Simulation summary

compound; symmetry; experiment; functional; result
C21H14N2OS; No. 2; -; r2SCAN+rVV10; "m_h at 14° to [100] 4.9 m_e; effective hole mass 8° away from the [1−11] direction 6.6 m_e; effective hole mass 26° away from the [011] direction 38 m_e"
Mn2O(BO3); No. 14; -; r2SCAN+U shifted to the HSE06 gap; "long-wavelength refractive index 2.05; electronic contribution to the dielectric constant 4.19; refractive index n (λ = 589 nm) 2.24; zero-frequency electronic birefringence Δn(0) 0.305; Δn at 589 nm 0.573; direct optical absorption onset E_onset at 1 μm⁻¹ 2.51 eV"
Mg2Pt3In; No. 164; -; r2SCAN meta-GGA; "electric field gradient (EFG) V_zz at magnesium nuclei 0.15 ×10²¹ V/m²; EFG asymmetry (Mg) 0.00; Mg quadrupolar coupling constant C_Q (absolute value) 0.716 MHz; frequency of the uppermost Mg NQR line 0.215 MHz; electric field gradient (EFG) V_zz at indium nuclei -1.81 ×10²¹ V/m²; EFG asymmetry (In) 0.00"
Hf2Cr3Fe; No. 12; -; r2SCAN meta-GGA; "μ_0M 0.33 T; spin polarization at E_F 26 %"
LaWGe3; No. 194; -; r2SCAN meta-GGA; ρλ along the worst axis 62.3 ×10⁻¹⁶ Ω m²
V5RuGa2; No. 115; -; r2SCAN meta-GGA; g(E_F) 1.04 per eV per atom
RbK2AcF6; C2/m; -; HSE06 hybrid DFT; calculated E_gap 7.39 eV
Pd3Pt4Al; I4/mmm; -; r2SCAN meta-GGA; calculated E_g (with SOC) 0.00 eV
NbPd12Al3; No. 123; -; r2SCAN meta-GGA; volume 14.7 Å³/atom
AgPS3; No. 12; volume 21.13 Å³/atom (diffraction); r2SCAN meta-GGA; volume 22.3 Å³/atom
lanthanum gallium garnet (La3Ga5O12); No. 230; -; r2SCAN meta-GGA; "electric field gradient (EFG) V_zz at lanthanum nuclei -10.9 ×10²¹ V/m²; EFG asymmetry (La) 0.03; La quadrupolar coupling constant C_Q (absolute value) 54.3 MHz; frequency of the uppermost La NQR line 11.6 MHz; electric field gradient (EFG) V_zz at oxygen nuclei 7.44 ×10²¹ V/m²; EFG asymmetry (O) 0.57"
AgVS2; No. 194; -; r2SCAN meta-GGA; "elastic constant C11 122 GPa; elastic constant C12 12.1 GPa; elastic constant C13 43.6 GPa; elastic constant C33 308 GPa; elastic constant C44 12.8 GPa"